DFT results

| crystal | symmetry | system | theory | remark | result | experimental value |
|---|---|---|---|---|---|---|
| cubic ThO₂ | - | - | DFT-r2SCAN | - | atomic volume 14.7 Å3/atom | volume 14.57 Å³/atom (diffraction) |
| CaPb₂Br₆ | No. 166 | - | DFT-r2SCAN | doubtful: it includes the strain energy of another functional's geometry | ΔH_f -1.60 eV/atom | - |
| HgCd₂STe₂ | No. 5 | - | DFT-PBEsol | doubtful: the gap is so narrow that the bands may be inverted | hole conductivity effective mass (directional harmonic mean) 0.414 m_0 | - |
| La₂InTe | No. 123 | - | DFT-r2SCAN | - | density 6.165 g/cm³; average nearest-neighbour interatomic distance 3.271 angstrom; length of lattice vector a 4.627 angstrom; c lattice constant 6.546 angstrom; average In-site bond length (6 nearest neighbors) 3.272 angstrom | - |
| Rb₆Cl₂I₃Br | No. 5 | - | rev-vdW-DF2 | - | CBM effective mass 0.36 m_0 | - |
| CaAlGeH | No. 156 | - | SevenNet-l3i5 (machine-learned potential) | without LO-TO splitting | top zone-centre optical mode 1332 cm^-1 | - |
| CdSiF₆ | No. 148 | - | DFT-r2SCAN | without LO-TO splitting | top zone-centre optical mode 711 cm^-1 | - |
| InAl₂NP₂ | No. 44 | at a pressure of 8 GPa | DFT-r2SCAN | - | atomic volume 17.1 Å3/atom | - |
| In₃NAsSb | No. 156 | -1% uniaxial deformation along [1-100] | DFT-PBEsol | - | atomic volume 25.3 Å3/atom | - |
| ordered MgSn₀.₅Ge₀.₅AsP | No. 5 | - | DFT-r2SCAN | - | atomic volume 24.8 Å3/atom | - |
| MnOsAl | No. 129 | +1% uniaxial deformation along [100] | DFT-PBEsol | without LO-TO splitting | top zone-centre optical mode 384 cm^-1 | - |
| AgAl₄ | No. 166 | +2% uniaxial deformation along [11-20] | DFT-r2SCAN | - | atomic volume 16.4 Å3/atom | - |